First-principles data

We ran HSE on TiPdSi [P-6m2] and found that its elastic Debye temperature is 451.4 K.

When HfNb₃N₄ [Pmm2] is calculated with GGA-PBEsol, the elastic Debye temperature is 660.9 K.

We ran GGA-PBEsol on Nb₂TiMo [Fm-3m] and found that its elastic Debye temperature is 285.1 K. In experiments on Nb2TiMo (alloy, Im-3m), the Debye temperature is 322 K (calorimetric, T^3 term of low-temperature heat capacity).

We ran HSE on Ga₃BP₃Sb [P3m1] and found that its elastic Debye temperature is 344.1 K.

We ran GGA-PBEsol on Cd₃MgSe₂Te₂ [P3m1] and found that its elastic Debye temperature is 169.9 K.

We ran r²SCAN on Ni₂Pt₂Al [C2/m] and found that its elastic Debye temperature is 319.6 K.

We ran GGA-PBEsol on ZrHf₂TaN₄ [P2/m] and found that its elastic Debye temperature is 542.5 K.

When In₃Ga₄PAs₆ [Cm] is calculated with PET-OMat-S (machine-learned potential), the elastic Debye temperature is 280.4 K.

We ran LDA on ordered CdS₀.₇₅Te₀.₂₅ [Cm] and found that its elastic Debye temperature is 198.9 K.

We ran GGA-PBEsol on Sr2Ag2MgO2Se2 [I4/mmm] and found that its elastic Debye temperature is 332.6 K.

When Ba2ZrPbO6 [Fm-3m] is calculated with LDA, the elastic Debye temperature is 450.2 K.

When In₄SiGe₃O₁₄ [R-3m] is calculated with MACE-MPA-0 (machine-learned potential), the elastic Debye temperature is 524.6 K.

When AlSc₂Hf [P4/mmm] is calculated with GGA-PBEsol, the elastic Debye temperature is 353.5 K.

We ran GGA-PBEsol on Sc₂HfO₂ [Immm] and found that its elastic Debye temperature is 443.0 K.

When MgBe₃O₄ [P6₃mc] is calculated with PET-OMAD-S (machine-learned potential), the elastic Debye temperature is 907.4 K.

We ran HSE on MgCd₄S₂Se₃ [R3m] and found that its elastic Debye temperature is 214.4 K.

When AgGaGeS4 [I-4] is calculated with GGA-PBEsol, the elastic Debye temperature is 260.3 K.

We ran GGA-PBEsol on Cd₃ZnS₃Se [R3m] and found that its elastic Debye temperature is 231.9 K.

We ran LDA on Cd₂SnSiN₄ [I-4] and found that its elastic Debye temperature is 462.2 K.

When ordered LiI₀.₅Br₀.₅ [I-42d] is calculated with vdW-DF-cx, the elastic Debye temperature is 132.9 K.

When Mg3HgZn4S8 [P3m1] is calculated with GGA-PBEsol, the elastic Debye temperature is 293.0 K.

When K2ZnSiTe4 [I-42m] is calculated with LDA, the elastic Debye temperature is 189.9 K.

When Ru₃Ga [I4/mmm] is calculated with GGA-PBEsol, the elastic Debye temperature is 406.6 K.

When Ba₄Se₂BrCl₃ [Cm] is calculated with GGA-PBEsol, the elastic Debye temperature is 183.5 K.

When AlNbO₄ [P2/c] is calculated with GGA-PBEsol, the elastic Debye temperature is 652.6 K.

We ran SevenNet-l3i5 (machine-learned potential) on CrW3Si8 [C222] and found that its elastic Debye temperature is 407.6 K.

When Al2O3 [Pnnm] is calculated with GGA-PBEsol, the elastic Debye temperature is 544.0 K. Experiment gives Al2O3 (phase not stated) a Debye temperature of 930 K (calorimetric).

We ran GGA-PBEsol on Cd3Hg2Zn2S7 [R3m] and found that its elastic Debye temperature is 219.6 K.

We ran GGA-PBEsol on Ag₅ScF₈ [C2/m] and found that its elastic Debye temperature is 141.7 K.

We ran GGA-PBEsol on AgInSiS₄ [I-4] and found that its elastic Debye temperature is 266.5 K.

When Cd₂AgGaTe₄ [I-42m] is calculated with r²SCAN, the elastic Debye temperature is 171.8 K.

When FrCdICl₂ [P4/mmm] is calculated with PET-MAD-S 1.6 (machine-learned potential), the elastic Debye temperature is 162.9 K.